Task: estimate the DFT (LDA) result for HfO2 (P42/nmc).
Answer: theoretical energy gap 4.46 eV
In the lab, HfO2 (amorphous) shows a band gap of 5.7 eV (electron energy loss spectroscopy).

Task: estimate the PBE0@PBE result for orthorhombic ordered Sr0.5Ca0.5O (Pnma, orthorhombic).
Answer: theoretical energy gap 5.50 eV

Task: estimate the DFT-PBE result for Fe3Co2Ni (P2/m) (+2% biaxial strain in the (100) plane, other dimensions held).
Answer: theoretical energy gap 0.00 eV

Task: estimate the DFT-PBEsol result for monoclinic ordered ScGa0.5Al0.5O3 (Cm, monoclinic).
Answer: theoretical energy gap 3.90 eV

Task: estimate the DFT (LDA) result for rhombohedral ordered KCl0.5Br0.5 (R-3m, rhombohedral).
Answer: theoretical energy gap 4.27 eV

Task: estimate the DFT-PBEsol result for TiCrAlC (P3m1) (+3% uniaxial strain along [0001], other dimensions held).
Answer: theoretical energy gap 0.00 eV

Q: What does PBE0 give for wurtzite BP?
A: The theoretical energy gap is 2.52 eV.
In the lab, BP (F-43m) shows a band gap of 2.0 eV (300 K).

Q: What does DFT-PBE give for monoclinic PdPtGeSi (Pm, monoclinic) (lattice fixed to that of CoPtGeSi)?
A: The theoretical energy gap is 0.00 eV.